Simulation summary

BaRhBi (C2/m, No. 12) | r2SCAN | density 8.20 g/cm³ | energy above competing phases 41 meV/atom | cohesive energy 3.95 eV/atom | states at Fermi level 0.38 per eV per atom
TiPt₂Cu (112) surface (I4/mmm, No. 139) | r²SCAN+rVV10 | surface energy 2.34 J/m2
C15 YRh₂ (311) surface | r2SCAN (remark: on (311), next to Rh and Y) | energy of H2's fragments side by side in r2SCAN -1.83 eV
Mg₄(CN₂)N₂ (102) surface (Pnma, No. 62) | r2SCAN | surface energy 1.30 J/m2
half-Heusler ScRhTe (210) surface | r2SCAN | surface energy 1.21 J/m2
cubic Mg₂Si | r2SCAN | electronic permittivity by r2SCAN 12.77; vs experiment: electronic permittivity = 13.3 (300 K, quoted from Madelung's handbook)
ScMn₄P₂ (P4₂/mnm, No. 136) | r2SCAN | energy of the cheapest swap of two unlike atoms 3.08 eV
CsSmW₂O₈ (C2/c, No. 15) | r2SCAN | energy of formation -2.75 eV/atom